{"formula": "Ru₃HgC", "sg": "Pm-3m, No. 221", "case": "-3% strain along [110], no Poisson relaxation", "xc": "r2SCAN", "density of states within about 0.2 eV of the Fermi level [states/eV per atom]": 0.624}
{"formula": "Ba₂CaWO₆", "sg": "I4/m, No. 87", "case": "under biaxial strain of +2.4% in the (110) plane, other dimensions fixed", "xc": "PBEsol", "mean distance to the nearest neighbour [Å]": 2.148, "shortest distance from O to its first shell of neighbours [Å]": 1.932, "longest distance from O to its first shell of neighbours [Å]": 1.954}
{"formula": "InGa3Se4", "sg": "P3m1", "xc": "PBEsol+D3", "calculated band gap [eV]": 0.52}
{"formula": "ThZr₂O₆", "sg": "C2/m, No. 12", "xc": "r2SCAN", "mean distance from the Zr site to its 6 nearest neighbours [Å]": 2.105}
{"formula": "MoW3S6Se2", "sg": "Cm", "case": "+1.6% uniaxial strain along [001]", "xc": "PET-OMAD-S+D3(BJ) (machine-learned potential)", "energy relative to the unstrained cell [meV/atom]": 2.916, "uniaxial stress, positive in tension [GPa]": 3.442}
{"formula": "double perovskite Ba2ScNbO6", "sg": "Fm-3m", "case": "-1.6% biaxial strain in the (001) plane", "xc": "PBEsol", "density [g/cm³]": 6.285, "mean distance to the nearest neighbour [Å]": 2.161, "shortest distance from Sc to its first shell of neighbours [Å]": 2.061, "longest distance from Sc to its first shell of neighbours [Å]": 2.132, "strain normal to the (001) plane [%]": 1.003}
{"formula": "LaAlO₃", "sg": "Imma, No. 74", "case": "+2.4% (001) biaxial strain", "xc": "r²SCAN+D4", "mean electron mass [m_e]": 0.64}
{"formula": "BiFeO₃", "sg": "R3c, No. 161", "expt.": "density 8.37 g/cm³, a = 5.58, c = 13.9 Å (rhombohedrally distorted perovskite R3c)", "xc": "PBEsol", "remark": "not the ground state; doubtful", "density [g/cm³]": 9.087, "mean distance to the nearest neighbour [Å]": 2.025, "lattice constant a [Å]": 5.449, "lattice constant c [Å]": 13.34, "mean distance from the Fe site to its 6 nearest neighbours [Å]": 1.958}
{"formula": "RhCu₂", "sg": "I4/mmm, No. 139", "xc": "LDA", "remark": "doubtful", "net moment [μB/atom]": 0.00}
{"formula": "FeMnPtNi", "sg": "P2/m, No. 10", "xc": "SevenNet-0 (machine-learned potential)", "remark": "not the ground state", "shear modulus (Hill average) [GPa]": 65.87, "Young's modulus (Hill average) [GPa]": 176.9, "Poisson's ratio (Hill average)": 0.343, "longitudinal speed of sound in a polycrystal [km/s]": 4.688, "transverse speed of sound in a polycrystal [km/s]": 2.294, "elastic Debye temperature [K]": 334.2}
{"formula": "AuInSe2", "sg": "P-4m2", "xc": "LDA", "remark": "without LO-TO splitting", "top optical phonon [cm-1]": 201}
{"formula": "TaTiC", "sg": "P3m1, No. 156", "xc": "RPBE", "density of states within about 0.2 eV of the Fermi level [states/eV per atom]": 1.002, "mean Fermi velocity [10⁵ m/s]": 2.598}
{"formula": "Zr4InAlC2", "sg": "P-6m2", "xc": "PBE", "density [g/cm³]": 6.125, "mean distance to the nearest neighbour [Å]": 2.506, "lattice constant a [Å]": 3.344, "lattice constant c [Å]": 14.86, "mean distance from the In site to its 12 nearest neighbours [Å]": 3.272}
{"formula": "4H-Ge", "sg": "P63/mmc", "expt.": "Ge (Fd-3m): volume 22.63 Å³/atom (diffraction)", "xc": "PBE", "volume [Å³/atom]": 24.1}
{"formula": "NbTa3Si4", "sg": "Pmmm", "case": "at 5 GPa", "xc": "revTPSS", "density of states within about 0.2 eV of the Fermi level [states/eV per atom]": 0.398}
{"formula": "CdMg₂ZnO₄", "sg": "Pm, No. 6", "case": "[010], [001] shear strain component = +2.25%", "xc": "HSE06@PBE", "calculated band gap [eV]": 2.96}